Computed values

Hf2ZrTi2N5 (space group R-3m) (+1.5% uniaxial strain along [0001], other dimensions held) was studied in DFT-PBE, where its average DOS within approximately ±0.2 eV of the Fermi level equals 0.407 states/eV per atom, its total energy per atom referenced to zero strain equals 3.169 meV per atom and its uniaxial stress (tension positive) equals 6.387 GPa.

As2 Cd1 Fe1 Na2 (space group P-4m2, #115) (collinear AFM, moments changing sign from one (100) plane to the next) was studied in DFT-PBE, where its total magnetic moment per atom equals 0.00 Bohr magnetons per atom.

Mo2 Sn1 Te6 (space group P-3m1, #164) was studied in DFT-PBE (remark: doubtful: the average over energy may be far from the value at the Fermi level itself, and can even change the other way), where its average DOS within approximately ±0.2 eV of the Fermi level equals 0.597 states/eV per atom.

Within DFT-HSE06, O6 Pb1 Sr1 Ti2 (space group P4/mmm, #123) (P4/mmm ordering, 67% unlike pairs) is found to have a theoretical band gap of 2.72 eV. When Pb0.5Sr0.5TiO3 (alloy) is measured, the optical gap is 3.55 eV (film).

Ag1 Ir1 W2 (space group Pmm2, #25) was studied in revTPSS, where its volume equals 15.1 Å^3/atom.

Within rVV10, B2 In1 P3 (space group Fmm2, #42) is found to have a formation energy from the elements of 0.17 eV per atom.

A two-dimensional (2D) nanosheet of S1 Te3 V2 was studied in rSCAN (remark: doubtful: so small a gap may close between the k-points), where its theoretical band gap equals 0.02 eV.

Within DFT-PBEsol, Mo1 Ta1 W6 (space group P2/m, #10) ((001) in-plane biaxial strain of +1%) is found to have an average DOS within approximately ±0.2 eV of the Fermi level of 0.423 states/eV per atom, a total energy per atom referenced to zero strain of 4.664 meV per atom and an average in-plane stress (σ_xx + σ_yy)/2 (tensile > 0) of 4.965 GPa.

La1 Na1 O6 Sn2 (space group Imm2, #44) was studied in DFT-PBEsol, where its formation energy from the elements equals -2.22 eV per atom.

Within DFT-PBEsol, O8 Ti3 V1 (space group Cm, #8) ((001) in-plane biaxial strain of +2%, no out-of-plane cell relaxation) is found to have a total magnetic moment per atom of 0.08 Bohr magnetons per atom.

A two-dimensional (2D) nanosheet of Cl6 Si1 Zn1 was studied in DFT-PBEsol, where its average distance from each atom to its closest neighbor equals 2.247 Å, its thickness d from the bottommost to the topmost atom equals 2.608 Å, its unit cell dimension a equals 5.981 Å and its average Si-site bond length (6 nearest neighbors) equals 2.220 Å.

Within DFT (LDA), Pb1 V3 (space group P6_3/mmc, #194) (lattice parameters set to V3Sn values) is found to have an average DOS within approximately ±0.2 eV of the Fermi level of 1.392 states/eV per atom.

Re2 S7 Se1 Sn2 (space group P3m1, #156) ((0001) in-plane biaxial strain of -1%) was studied in PBE+D3(BJ), where its average DOS within approximately ±0.4 eV of the Fermi level equals 0.373 states/eV per atom, its total energy per atom referenced to zero strain equals 3.282 meV per atom and its average in-plane stress (σ_xx + σ_yy)/2 (tensile > 0) equals -2.432 GPa.

Pb1 Si1 Sn1 (space group Pm, #6) was studied in PET-MAD-S 1.6 (machine-learned potential), where its bulk modulus equals 46 GPa.

tetragonal zirconium dioxide (+1.5% [110] uniaxial strain) was studied in DFT-PBEsol, where its theoretical band gap equals 3.87 eV. Measurements on unstrained ZrO2 (tetragonal, P42/nmc) find a band gap of 5.8 eV.

diantimony tetroxide (space group Fm-3m, #225) was studied in PET-MAD-S 1.6 (machine-learned potential), where its volume equals 12.2 Å^3/atom. In the lab, SbO2 (Pna21) shows a volume of 12.90 Å³/atom (diffraction).